DFT results

compound  space group  case  theory  remark  result  lab value
trigonal SiC  P3m1  uniaxially strained by +1% along [1-100]  GFN1-xTB (tight binding)  -  volume 11.6 Å³/atom  unstrained SiC (R3m): volume = 10.35 Å³/atom (diffraction)
cubic CdTe  -  +0.5% (001) biaxial strain  LDA  -  average electron effective mass 0.05 m_0  unstrained CdTe (F-43m): electron mass = 0.11 m_e (298 K)
InAl3P4  R3m  -  LDA  -  reciprocal of the direction-averaged inverse hole effective mass 0.329 m_0  -
wurtzite SiGe  P6_3mc  -2.4% (0001) biaxial strain  GLLB-SC  -  average electron effective mass 0.27 m_0  -
C40 NbSi2  P6422  -  LDA  -  volume 14.1 Å³/atom  volume = 14.60 Å³/atom (diffraction)
cubic ZrIr2Zn  Fm-3m  -  PBEsol  -  N(E) within ~0.2 eV of EF 0.120 states/eV per atom; Hill-averaged shear modulus GH 83.73 GPa; isotropic Young's modulus in the Voigt–Reuss–Hill (VRH) scheme 223.6 GPa; second-order elastic constant C11 293.5 GPa; second-order elastic constant C12 192.2 GPa; second-order elastic constant C44 117.3 GPa  -
hexagonal ZnS  -  +1.6% (0001) biaxial strain  PBEsol  -  lattice constant a 3.841 Å; lattice parameter c 6.145 Å; density ρ 4.121 g/cm3; average nearest-neighbor distance 2.329 Å; minimum first-shell distance around Zn 2.329 Å; distance from zinc to the furthest atom in its first coordination sphere 2.339 Å  unstrained ZnS (hexagonal, P63mc): a = 3.82, c = 6.26 Å; unstrained ZnS (wurtzite 2H, P63mc): density = 4.09 g/cm³ (X-ray density)
D022 NbAl3  -  -  PBEsol  -  Debye temperature from elastic constants 642.3 K  -
rock-salt ScN  -  -  PBEsol  -  N(E) within ~0.2 eV of EF 0.031 states/eV per atom; Hill-averaged shear modulus GH 166.3 GPa; isotropic Young's modulus in the Voigt–Reuss–Hill (VRH) scheme 396.4 GPa; second-order elastic constant C11 429.3 GPa; second-order elastic constant C12 106.4 GPa; second-order elastic constant C44 169.7 GPa  -
face-centered cubic Pt  -  +1.2% (001) biaxial strain  LDA  -  volume 15.0 Å³/atom  unstrained Pt (Fm-3m): volume = 15.09 Å³/atom (diffraction)
wurtzite CdS  P63mc  -  LDA+U  -  calculated band-gap energy 1.03 eV  band gap = 2.4 eV (greenockite)
tetragonal TiRuNiAl  P4mm  -  MACE-MPA-0 (machine-learned potential)  without LO-TO splitting  top zone-centre optical mode 347 1/cm  -